Simulation summary

| Compound | Symmetry | Case | Functional | Result | measured |
|---|---|---|---|---|---|
| AgAuCuSn | P3m1 | ε_biax = -2% in the (0001) plane | r2SCAN | cell length a 4.137 Å; lattice constant c 5.211 Å; density 10.47 g/cc; mean nearest-neighbour distance 2.604 Å; shortest Ag–neighbor distance in the first coordination shell 2.623 Å; distance from Ag to its farthest first-shell neighbor 2.819 Å | - |
| TiTa₂NbC₄ | Cm | ε_biax = +3% in the (010) plane | PBEsol | cell length a 10.66 Å; unit-cell edge length b 3.071 Å; lattice constant c 5.563 Å; density 10.20 g/cc; mean nearest-neighbour distance 2.213 Å; shortest Ti–neighbor distance in the first coordination shell 2.203 Å | - |
| TaNb₅N₆ | P6̄m2 | - | PBE | cell length a 2.981 Å; lattice constant c 16.72 Å; density 9.416 g/cc; mean nearest-neighbour distance 2.212 Å; shortest Nb–neighbor distance in the first coordination shell 2.211 Å; distance from Nb to its farthest first-shell neighbor 2.224 Å | - |
| WMoSe₂Te₂ | P3m1 | at a pressure of 4.5 GPa | PBE+D3(BJ) | cell length a 3.331 Å; lattice constant c 12.75 Å; density 9.389 g/cc; mean nearest-neighbour distance 2.581 Å; shortest Mo–neighbor distance in the first coordination shell 2.518 Å; distance from Mo to its farthest first-shell neighbor 2.693 Å | - |
| CoAl₃ | P4/mmm | - | r2SCAN | cell length a 2.728 Å; lattice constant c 7.404 Å; density 4.215 g/cc; mean nearest-neighbour distance 2.520 Å; shortest Al–neighbor distance in the first coordination shell 2.450 Å; distance from Al to its farthest first-shell neighbor 3.021 Å | - |
| Ge₂SiC | P4̄m2 | ε_biax = -1% in the (001) plane | PBEsol | cell length a 3.529 Å; lattice constant c 5.199 Å; density 4.753 g/cc; mean nearest-neighbour distance 2.136 Å; shortest Si–neighbor distance in the first coordination shell 2.324 Å; distance from Si to its farthest first-shell neighbor 2.324 Å | - |
| PbTaTe₃ | P6₃/mmc | - | PBEsol | cell length a 7.621 Å; lattice constant c 5.746 Å; density 8.860 g/cc; mean nearest-neighbour distance 2.932 Å; shortest Te–neighbor distance in the first coordination shell 2.788 Å; distance from Te to its farthest first-shell neighbor 2.788 Å | - |
| Nb₂VN₃ | C2/m | - | PBEsol | cell length a 10.03 Å; unit-cell edge length b 3.002 Å; lattice constant c 8.703 Å; density 7.828 g/cc; mean nearest-neighbour distance 2.105 Å; angle between the a and c axes of the conventional cell 115.5 deg | - |
| eta′-Cu₆Sn₅ | - | ε_biax = -3% in the (001) plane | r2SCAN | cell length a 10.67 Å; unit-cell edge length b 7.063 Å; lattice constant c 10.12 Å; density 8.578 g/cc; mean nearest-neighbour distance 2.553 Å; shortest Cu–neighbor distance in the first coordination shell 2.468 Å | Cu6Sn5 (C2/c): a = 11.022, b = 7.282, c = 9.827 Å (on the paper's own axes); unstrained Cu6Sn5 (NiAs type, P63/mmc): density = 8.28 g/cm³ |
| CoNi2Si6 | P-3m1 | +1.5% biaxial strain in the (0001) plane | PBE | cell length a 3.878 Å; lattice constant c 9.269 Å; density 4.744 g/cc; mean nearest-neighbour distance 2.325 Å; shortest Co–neighbor distance in the first coordination shell 2.284 Å; distance from Co to its farthest first-shell neighbor 2.349 Å | - |
| V₄TlO₈ | P1 | - | PBE+U | cell length a 6.112 Å; unit-cell edge length b 7.262 Å; lattice constant c 7.381 Å | - |
| chalcopyrite NaPN₂ | - | - | PBEsol | cell length a 4.967 Å; lattice constant c 7.011 Å; density 3.148 g/cc; mean nearest-neighbour distance 1.833 Å; shortest P–neighbor distance in the first coordination shell 1.644 Å; distance from P to its farthest first-shell neighbor 1.644 Å | a = 4.972, c = 6.976 Å (diffraction) |